Al₂Co₃Rh₃ in Pm, no. 6 by r²SCAN (remark: doubtful: the cell isn't fully relaxed) -> volume per atom 13 Å³ per atom
CoNi₄ in C2/m, no. 12 by GGA-PBEsol -> volume per atom 10 Å³ per atom
Hf₂Se₈TaTi in P2/m, no. 10 by HSE06+D3(BJ) -> volume per atom 22 Å³ per atom
AuGeY in Cmc2₁, no. 36 by GGA-PBEsol -> volume per atom 20 Å³ per atom [lab value: AuGeY (P63mc): volume = 20.52 Å³/atom (diffraction)]
Cd₂SSe₂Zn in P3m1, no. 156 by r2SCAN+D4 -> volume per atom 25 Å³ per atom
N₆OP₄ in Pnnm, no. 58 by HSE -> volume per atom 13 Å³ per atom
TeZn by r²SCAN -> volume per atom 29 Å³ per atom [lab value: volume = 28.08 Å³/atom (diffraction)]
O₈PbSrZr₃ in Cm, no. 8 by MACE-MPA-0 (machine-learned potential) -> volume per atom 16 Å³ per atom
Ge₂LaNiRu in F222, no. 22 by GGA-PBEsol -> volume per atom 18 Å³ per atom
AgAuBa₄N₂Rh₂ in I4/mmm, no. 139 by r²SCAN -> volume per atom 25 Å³ per atom
K2PtCl6-type Cl₆HfRb₂ by HSE -> volume per atom 31 Å³ per atom
TaRh2 in C2/m by r²SCAN -> volume per atom 15 Å³ per atom